First-principles data

fluorite-type PtSn2 [Fm-3m], Ru substituting for Sn, 1 in 16 | r2SCAN (remark: doubtful) | energy of substitution 1.74 eV
CaLa2Pt2 [P4/mbm], (100) surface, 4.0 Å film | r2SCAN | work function φ 2.14 eV
MnNiSn [F-43m, No. 216], (1 1 0)-oriented surface, film 8.2 angstroms in thickness | SevenNet-0 (machine-learned potential) | γ_surf 1.10 J/m2
Li2SrSnSe4 [I-42m, No. 121], (1 0 0)-oriented surface, film 10.5 angstroms in thickness | r2SCAN+SOC (remark: doubtful: it includes the strain energy of another functional's geometry) | γ_surf 0.38 J/m2
BaMnS2O8 [P321] | r2SCAN | lattice constant a 5.110 angstrom | c 7.629 angstrom
Rb3Mn2Br7 [I4/mmm, No. 139], (1 0 0)-oriented surface, film 7.9 angstroms in thickness | LDA (remark: not the ground state) | max. atomic spin moment m_s 4.567 μB
Mg3IrCu [Cmcm, No. 63], (1 0 0)-oriented surface, film 6.7 angstroms in thickness | PBEsol (remark: doubtful: the cell's symmetry or starting geometry may have kept it from a lower structure) | γ_surf 1.25 J/m2
IrCo2Cu2Al5 [C2/m, No. 12], Ga dopant on an Al site (next to 3 Al, 3 Co, 3 Cu and 2 Ir), substituted fraction x = 1/15 | LDA (remark: doubtful: it includes the strain energy of another functional's geometry) | energy of substitution 0.51 eV
Ga2Al5P5As2 [Cm, No. 8], Cd dopant on a Ga site (next to 3 As and 1 P), Cd doping level: 25% | N12 | calculated widest gap in the density of states around E_F 1.175 eV | calculated HOMO-LUMO energy gap ΔE_HL 0.000 eV
Fe6Co [R-3m], (0001) surface, 17.0 Å film | PBEsol | work function φ 4.15 eV
BaCa6 [R-3, No. 148], (11-20)-oriented surface, film 8.2 angstroms in thickness | MS-PBEl | average DOS within approximately ±0.2 eV of the Fermi level 1.426 states/eV per atom
Sc2Ti2Ge2N [I4/mmm, No. 139], (1 0 0)-oriented surface, film 4.0 angstroms in thickness | LDA | average DOS within approximately ±0.2 eV of the Fermi level 1.026 states/eV per atom
NbNiSi2 [P4/nmm, No. 129], (1 0 0)-oriented surface, film 8.9 angstroms in thickness | HSE06 (remark: doubtful: it includes the strain energy of another functional's geometry) | γ_surf 2.57 J/m2
Zr3Pd5 [P4/mmm, No. 123], (1 1 0)-oriented surface, film 12.2 angstroms in thickness | r2SCAN | γ_surf 1.54 J/m2
HfZr2NbN4 [P2/m, No. 10] | PBEsol+DMFT | maximum long-time d-shell magnetic moment in the paramagnetic phase 0.169 μB | largest instantaneous d-shell magnetic moment 1.618 μB
Ga2AlN3 [Pm, No. 6] | HISS | calculated widest gap in the density of states around E_F 4.587 eV | calculated HOMO-LUMO energy gap ΔE_HL 4.587 eV [expt.: Ga2AlN3 (alloy, P63mc): band gap = 4.09 eV (film, photoluminescence peak)]
MnFe9CoPt [P4mm, No. 99], Ag dopant on a Fe site (site 2 of 6), substituted fraction x = 1/18 | r2SCAN | lattice constant a 4.110 angstrom | c 8.935 angstrom | average distance from the dopant site to its 8 nearest neighbors 2.579 angstrom | relative change in volume per atom 2.781 %
Pt4Ni3 [R3], neutral Pt-on-Ni antisite, 28-atom cell, Pt-rich | r2SCAN+rVV10 (remark: doubtful: it includes the strain energy of another functional's geometry) | ΔE_f -0.17 eV
SnGe2SiS8 [P2, No. 3] | revPBE0 | calculated electronic band gap 4.44 eV
Ga2AlP3 [Pm], neutral Al vacancy (site 2 of 2), 24-atom cell, from the pure elements | PET-OMat-S (machine-learned potential) | ΔE_f 4.69 eV
Ta2Pd4Au3 [C2/m], (100) surface, 8.4 Å film | r2SCAN+SOC | work function φ 4.11 eV
Lu2Te3 [R-3, No. 148], (11-20)-oriented surface, film 14.6 angstroms in thickness | r2SCAN | conduction band minimum below the vacuum level 4.49 eV
Ba2Ag6In [P-3m1, No. 164], (10-11)-oriented surface, film 8.2 angstroms in thickness | mBEEF | work function φ 3.28 eV
SiGeO4 [I-4, No. 82] | PET-OMAD-S (machine-learned potential) | excess enthalpy over a mechanical mixture of I-42d SiO2 and I-42d GeO2 11.98 meV/atom